Computed values

When Ag₂BaAs₂ (space group I4/mmm, no. 139) (+1.5% axial strain in the [100] direction) is calculated with GGA-PBEsol, the computed band-gap energy is 0.00 eV.

When Ga₃In₃As₅Sb (space group Pm, no. 6) (sheared by +1.5% between the [001] and [010] axes) is calculated with SevenNet-0 (machine-learned potential), the strain energy Es is 0.331 meV atom⁻¹ and the shear stress is 0.255 GPa.

When a two-dimensional crystal of platinum diselenide (uniaxial strain of -2.4% in the sheet plane, transverse to the shortest primitive vector) is calculated with HSE, the computed band-gap energy is 1.82 eV.

When ReTaS₃Te (space group P3m1, no. 156) is calculated with vdW-DF2, the DOS within ~0.2 eV of EF is 0.930 states/eV per atom.

We ran MACE-MPA-0 (machine-learned potential) on CrTi₂CN₂ (space group P3m1, no. 156) and found that its enthalpy of formation is -1.15 eV per atom.

When nickel thiophosphate (space group C2/m, no. 12) (biaxial ε∥ = +0.5%, (001) plane) is calculated with r²SCAN+rVV10, the average volume per atom is 18.6 Å^3/atom.

When hexagonal potassium antimonide is calculated with GGA-PBEsol, the theoretical density is 2.367 g/cm3, the nearest-neighbor distance averaged over all atoms is 3.510 Å, the lattice parameter a is 6.020 Å, the lattice constant c is 10.69 Å and the mean bond length between the Sb site and its 11 nearest neighbours is 3.727 Å. As measured, K3Sb (P63/mmc) has a density of 2.36 g/cm³ (hexagonal, X-ray density) and a = 6.04 Å (hP8).

When MoWV₂Te₈ (space group P6̄m2, no. 187) is calculated with GGA-PBE (remark: doubtful: it includes the strain energy of another functional's geometry), the enthalpy of formation is -0.21 eV per atom.

When 4H diamond (carbon) (space group P6₃/mmc, no. 194) is calculated with GW (G0W0 from PBE), the computed lowest direct band-gap energy E_dir is 7.005 eV. Experiment gives C (diamond, Fd-3m) a smallest direct gap of 7.3 eV (Γ25'v to Γ15c).

We ran r²SCAN on W₂VTa₃N₆ (space group Pmm2, no. 25) (biaxial ε∥ = -1.5%, (001) plane) (remark: doubtful) and found that its strain energy Es is 12.61 meV atom⁻¹.

We ran GW (G0W0 from PBE) on Al₂YLaO₆ (space group Imm2, no. 44) (biaxial ε∥ = +1.5%, (001) plane) and found that its computed band-gap energy is 6.11 eV.

We ran PBE+U on EuCu2Zn3 (space group Pnma) and found that its largest single-site spin moment (m_max) is 6.750 μB.

We ran GGA-PBEsol on HfSeTe (space group P6̄m2, no. 187) (constrained to the MoSeTe lattice) and found that its DOS within ~0.2 eV of EF is 0.705 states/eV per atom.

We ran MACE-MPA-0 (machine-learned potential) on a two-dimensional crystal of rubidium iodide (remark: without LO-TO splitting) and found that its highest phonon wavenumber at q = 0 (without LO–TO splitting) is 80 1/cm.

We ran RPBE on a two-dimensional crystal of MgCdCl₄ (strained +0.8% along both in-plane axes) and found that its computed lowest direct band-gap energy E_dir is 4.206 eV.

We ran GGA-PBEsol on NiCu9 (space group P-6m2) (+1% uniaxial strain along [11-20]) and found that its average strain perpendicular to the loading direction is -0.293 %.

We ran GGA-PBE on silver indium telluride (space group R3m, no. 160) and found that its theoretical density is 5.631 g/cm3, its nearest-neighbor distance averaged over all atoms is 2.800 Å, its lattice parameter a is 4.662 Å, its lattice constant c is 22.46 Å and its mean bond length between the In site and its 4 nearest neighbours is 2.909 Å. Experimentally, AgInTe2 (chalcopyrite, I-42d) has a density of 6.08 g/cm³.

When LaLiGeP₂ (space group Pmmm, no. 47) is calculated with r²SCAN, the computed band-gap energy is 0.00 eV.

We ran PET-OMAD-S+D3(BJ) (machine-learned potential) on zinc(II) selenide (space group P4/nmm, no. 129) and found that its average volume per atom is 19.9 Å^3/atom. In the lab, ZnSe (F-43m) shows a volume of 22.55 Å³/atom (diffraction).

We ran HSE06@PBE on caesium lead iodide (space group Pm3̄m, no. 221) (P = 2 GPa) and found that its computed band-gap energy is 1.40 eV.

When SnTiSe₄ (space group P2/m, no. 10) (biaxial ε∥ = -1%, (100) plane) is calculated with PBE+D3(BJ), the average volume per atom is 23.1 Å^3/atom.

We ran PET-OMat-S (machine-learned potential) on BiAlO3 (space group R3m) (+1.5% biaxial strain in the (0001) plane) and found that its average volume per atom is 11.8 Å^3/atom.

We ran GGA-PBE on AlMn₃C (space group Pm3̄m, no. 221) and found that its average volume per atom is 11.0 Å^3/atom.

When Mg4GeSiO8 (space group I-4) is calculated with MACE-MPA-0 (machine-learned potential), the average volume per atom is 12.2 Å^3/atom.

We ran GGA-PBE on CuBiOTe (space group P4/nmm) (+3% uniaxial strain along [001]) and found that its DOS within ~0.2 eV of EF is 0.129 states/eV per atom.

We ran r²SCAN on TiZrSrBaO₆ (space group Pmm2, no. 25) (+4.5% biaxial strain in (001), no Poisson relaxation) and found that its nearest-neighbor distance averaged over all atoms is 2.145 Å and its maximum first-shell bond length around oxygen is 2.254 Å.

We ran DFT-LDA on SbFeO₃ (space group R3c, no. 161) (treated as non-magnetic) and found that its DOS within ~0.2 eV of EF is 0.800 states/eV per atom.

We ran PBE+D3 on wurtzite beryllium selenide and found that its average volume per atom is 17.2 Å^3/atom.

When AgScS₂ (space group R3m, no. 160) is calculated with DFT-LDA (remark: doubtful: it includes the strain energy of another functional's geometry), the enthalpy of formation is -1.33 eV per atom.

When Ni₃Pt₃Ge₂Si (space group Pm, no. 6) is calculated with DFT-LDA, the DOS within ~0.2 eV of EF is 0.259 states/eV per atom.

When Zn₂SSe (space group P3m1, no. 156) (biaxial ε∥ = +2.25%, (0001) plane) is calculated with MACE-MPA-0 (machine-learned potential), the strain energy Es is 8.582 meV atom⁻¹ and the mean in-plane normal stress in the tension-positive convention is 2.670 GPa.

We ran revPBE on ZnGePSb (space group Pmm2) (on the lattice of ZnSiPSb) (remark: doubtful) and found that its DOS within ~0.2 eV of EF is 0.167 states/eV per atom.